compound & symmetry & case & theory & remark & result & expt. \\
\hline
Mo₃PtB₄ & Pmmm & +1.5% [100] uniaxial strain & WC & - & density of states within about 0.2 eV of the Fermi level 0.486 states/eV per atom & - \\
L21 TiFe₂Ga & - & biaxially strained by -0.75% in the (001) plane & r2SCAN & doubtful & volume 13.3 Å³/atom & unstrained TiFe2Ga (Fm-3m): volume 12.54 Å³/atom (diffraction) \\
Ru₃Ge₄ & C2/m & in the unit cell of Ni₃Ge₄ & PBEsol & - & calculated band gap 0.00 eV & - \\
cotunnite (PbCl₂) & - & - & DD-RSH-CAM & - & calculated smallest direct gap 5.734 eV & band gap 4.88 eV (orthorhombic, 298 K) \\
Ti₅Ru₆ & Immm & biaxially strained by -2% in the (100) plane & WC & - & density of states within about 0.4 eV of the Fermi level 0.701 states/eV per atom & - \\
AuAlTiSe4 & I-4 & - & r2SCAN & - & calculated band gap 1.05 eV & - \\
Rb4HfS4 & I-42m & - & SevenNet-0+D3(BJ) (machine-learned potential) & - & energy of formation -1.35 eV/atom & - \\
ScYSe₃ & P2₁/m & in the unit cell of ScBiSe₃ & HSE12 & - & calculated band gap 2.12 eV & - \\
EuNiCu₂ & R3m & - & HSE06 & - & net moment 1.77 μB/atom & - \\
ordered SrSi₀.₅Ge₀.₅H₆ & R-3m & biaxially strained by +1.2% in the (0001) plane & PBEsol & - & volume 9.9 Å³/atom & - \\
TiGe & Cmmm & - & PBEsol & without LO-TO splitting & top optical phonon 292 cm-1 & - \\
CePd₂In & Fm-3m & - & optPBE-vdW & - & energy of formation -0.68 eV/atom & - \\
TiNb₄C₄ & I4/m & -2% [110] uniaxial strain & r2SCAN & - & lattice constant c 4.502 Å; density 7.115 g/cm³; mean distance to the nearest neighbour 2.086 Å; shortest distance from C to its first shell of neighbours 2.068 Å; longest distance from C to its first shell of neighbours 2.310 Å; mean transverse strain 0.403 % & - \\
C₄H₆AuF₆N₂P & Pa-3 & - & HSE06+D3(BJ) & - & calculated band gap 5.86 eV & - \\
UGa & Cmmm & started as Cmmm & LDA (VWN) & - & density of states within about 0.4 eV of the Fermi level 2.141 states/eV per atom & - \\
half-Heusler ErNiSb & F-43m & biaxially strained by -1% in the (110) plane & r2SCAN & - & volume 20.3 Å³/atom & unstrained ErNiSb (F-43m): volume 20.55 Å³/atom (diffraction) \\
Sr₂RhZn & Amm2 & - & PBEsol+DMFT & - & largest lasting moment of a d shell in the paramagnet 0.020 μB; largest instantaneous moment of a d shell 0.916 μB; mass enhancement of the quasiparticles 1.031 & - \\
beta-SrGeP₂O₈ & - & biaxially strained by -1.2% in the (001) plane & HSE06 & - & onset of strong absorption (10 per μm) 7.805 eV; reflectance at 589 nm 5.899 %; refractive index at 589 nm 1.642; extinction coefficient at 589 nm 0.000; refractive index at 193 nm 1.796; extinction coefficient at 193 nm 0.000 & - \\
TaCoNiGa & F-43m & - & PBEsol & - & lattice constant a 5.886 Å; density 12.00 g/cm³; mean distance to the nearest neighbour 2.549 Å & - \\
ordered Cs₁.₅Na₁.₅Sb & P3m1 & - & MACE-MPA-0 (machine-learned potential) & - & shear modulus (Hill average) 6.33 GPa; Young's modulus (Hill average) 15.64 GPa; elastic constant C11 25.20 GPa; elastic constant C12 7.86 GPa; elastic constant C13 4.94 GPa; elastic constant C33 11.04 GPa & - \\
Ga2AlAs3 & I-4m2 & +2.4% biaxial strain in the (001) plane & GFN1-xTB (tight binding) & - & energy relative to the unstrained cell 6.163 meV/atom; mean in-plane stress, positive in tension 1.684 GPa & - \\
Mg₂Be₃Se₄Te & Imm2 & - & MACE-MPA-0 (machine-learned potential) & - & shear modulus (Hill average) 26.94 GPa; Young's modulus (Hill average) 70.61 GPa; Poisson's ratio (Hill average) 0.310; longitudinal speed of sound in a polycrystal 5.010 km/s; transverse speed of sound in a polycrystal 2.626 km/s; elastic Debye temperature 311.8 K & - \\
In9SnBi2 & P4/mmm & -1% biaxial strain in the (001) plane & r2SCAN & - & density of states within about 0.4 eV of the Fermi level 0.472 states/eV per atom & - \\
ordered AlAs₀.₈Sb₀.₂ & I-4 & +0.75% [001] uniaxial strain & r2SCAN & - & volume 24.1 Å³/atom & - \\
Cs₃K₂AuBi₂ & R-3m & - & PBEsol & - & mean electron mass 0.15 m_e & - \\
ordered KCd₀.₅Zn₀.₅F₃ & Fm-3m & - & PBEsol & without LO-TO splitting & top optical phonon 522 cm-1 & - \\
Au₃Cd & I4/mmm & +1% [110] uniaxial strain & r2SCAN & - & mean transverse strain -0.410 % & - \\
ordered HfSSe₀.₅Te₀.₅ & Cm & Cm site ordering, fraction of unlike pairs = 50% & r2SCAN+rVV10 & doubtful: the gap is so narrow that the bands may be inverted & mean electron mass 0.93 m_e & - \\
Sr2Ta2O7 & Cmcm & - & r2SCAN & - & energy of formation -3.36 eV/atom & - \\
perovskite SrBiO₃ & - & - & optB88-vdW & - & calculated band gap 0.51 eV & - \\
Co₄Ga₃Pb & P4/mmm & - & r2SCAN & doubtful & energy of formation 0.07 eV/atom & - \\
Mn₅Sn₆ & Immm & - & PBEsol & not the ground state & density 8.245 g/cm³; mean distance to the nearest neighbour 2.734 Å; lattice constant a 4.415 Å; lattice constant b 7.258 Å; lattice constant c 12.41 Å; mean distance from the Sn site to its first shell of neighbours 2.947 Å & - \\